DFT results

Experimentally, TaS2 (phase not stated) has a formation enthalpy of -354 kJ/mol, or -1.223 eV/atom (298.15 K). At the optB88-vdW level, 1T-tantalum disulphide (space group P-3m1, #164) (remark: doubtful: it includes the strain energy of another functional's geometry) shows a ΔHf of -1.27 eV per atom.
At the rev-vdW-DF2 level, a two-dimensional crystal of ordered Sn0.5Ge0.5Se0.5Te0.5 (uniaxially strained by -1.6% along a shortest lattice vector) (remark: doubtful) shows an electron affinity of 3.63 eV.
According to DFT-PBE, monoclinic Al3 As6 Ga1 In2 (space group Cm, #8) has a unit-cell edge length a of 18.11 Å, a unit-cell edge length b of 4.158 Å, a length of lattice vector c of 8.324 Å, a calculated density of 4.517 g cm⁻³, an average nearest-neighbor distance ⟨dNN⟩ of 2.511 Å and a conventional-cell β of 103.3 °.
At the DFT-r2SCAN level, orthorhombic Ca1 Ge1 (space group Cmcm, #63) shows an average volume per atom of 24.6 A^3/atom.
According to revTPSS, cubic ordered CsTa0.5Nb0.5O3 (space group Fm-3m, #225) has an electron band mass of 0.40 m0.
At the DFT-PBEsol level, tetragonal Hg1 S2 Sn1 (space group P-4m2, #115) shows a ΔHf of -0.12 eV per atom.
According to MACE-MPA-0 (machine-learned potential), monoclinic La1 O6 Sn2 Ta1 (space group C2/m, #12) has a bulk modulus of 86 GPa.
In the lab, ZnS (F-43m) shows a highest zone-centre phonon of 277.5 cm⁻¹ (16 K, Raman scattering). According to Stillinger-Weber (force field), wurtzite zinc(II) sulfide (remark: without LO-TO splitting) has a highest optical phonon frequency at Γ of 474 1/cm.
According to MACE-MPA-0 (machine-learned potential), trigonal Cu1 Mg1 S1 Se1 (space group P3m1, #156) has a bulk modulus of 54 GPa.
At the MACE-MPA-0 (machine-learned potential) level, HfTiV2O8 (space group Cmm2) (+2.4% uniaxial strain along [100], other dimensions held) shows an elastic strain energy of 6.154 meV per atom and an axial stress under uniaxial loading (tensile positive) of 7.120 GPa.
According to PET-OMat-S (machine-learned potential), rhombohedral C2 Si1 Ti1 (space group R3m, #160) has an arithmetic mean of the Voigt and Reuss shear moduli of 66.80 GPa, a Hill-averaged Young's modulus of 177.4 GPa, an elastic stiffness coefficient c11 of 316.5 GPa, an elastic stiffness coefficient c12 of 99.66 GPa, an elastic stiffness coefficient c13 of 92.51 GPa and an elastic stiffness coefficient c33 of 347.7 GPa.
As measured, BaZrO3 (Pm-3m) has a formation enthalpy of -1779.4 kJ/mol. At the DFT (LDA) level, cubic barium zirconium oxide shows a ΔHf of -3.82 eV per atom.
At the revTPSS level, orthorhombic Nb3 O8 V1 (space group Cmmm, #65) (remark: doubtful: it includes the strain energy of another functional's geometry) shows a ΔHf of -2.50 eV per atom.
When Co1 Fe1 (Pm-3m) is measured, the volume is 11.66 Å³/atom (diffraction). At the r2SCAN+rVV10 level, hexagonal Co1 Fe1 (space group P-6m2, #187) (remark: doubtful: a missing or small moment may come from starting with too little spin, or none) shows an average volume per atom of 9.8 A^3/atom.
At the vdW-DF-cx level, tetragonal ordered Hf0.5Ti0.5O2 (space group I-4m2, #119) (at 5 gigapascals) shows an average volume per atom of 12.4 A^3/atom.
According to optB88-vdW, rhombohedral Bi2 Ge1 Sn1 Te5 (space group R3m, #160) has a lowest q = 0 optical phonon frequency ν_opt (minus sign if imaginary) of 21.15 1/cm.
At the PBE+D3(BJ) level, Bi2Te3-type indium sesquitelluride ((0001) in-plane biaxial strain of -1.2%) shows a lattice strain Δd/d0 of the (0001) planes of 1.236 %.
According to DFT (LDA), In4AlGaSe3S3 (space group Cm) (+2% biaxial strain in the (001) plane, other dimensions held) has an electron band mass of 0.22 m0.
At the DFT-PBEsol level, a two-dimensional crystal of vanadium(IV) telluride shows an average nearest-neighbor distance ⟨dNN⟩ of 2.680 Å, a geometric thickness (center to center of the outermost atoms) of 3.498 Å, a unit-cell edge length a of 3.516 Å and an avg. NN distance at the V site (6 neighbors) of 2.680 Å.
According to DFT-r2SCAN, tetragonal Al1 Ca2 O6 Ta1 (space group P4/mmm, #123) has an electron band mass of 0.42 m0.
At the DFT (LDA) level, orthorhombic Ni1 Sn4 (space group Ccce, #68) (remark: doubtful) shows a density of states N(E) averaged over approximately EF ± 0.2 eV of 0.366 states/eV per atom.
At the TPSS level, C16 Zr2Ni (space group I4/mcm, #140) ((001) in-plane biaxial strain of -1.6%) shows a density of states N(E) averaged over approximately EF ± 0.2 eV of 1.026 states/eV per atom.
According to DFT-PBEsol, γ-tin difluoride ((001) in-plane biaxial strain of +2%) has a lattice strain Δd/d0 of the (001) planes of -0.964 %.
At the DFT-PBEsol level, Rb2MgZnF6 (space group P4/mmm) (-0.75% biaxial strain in the (001) plane) shows an electron band mass of 0.52 m0.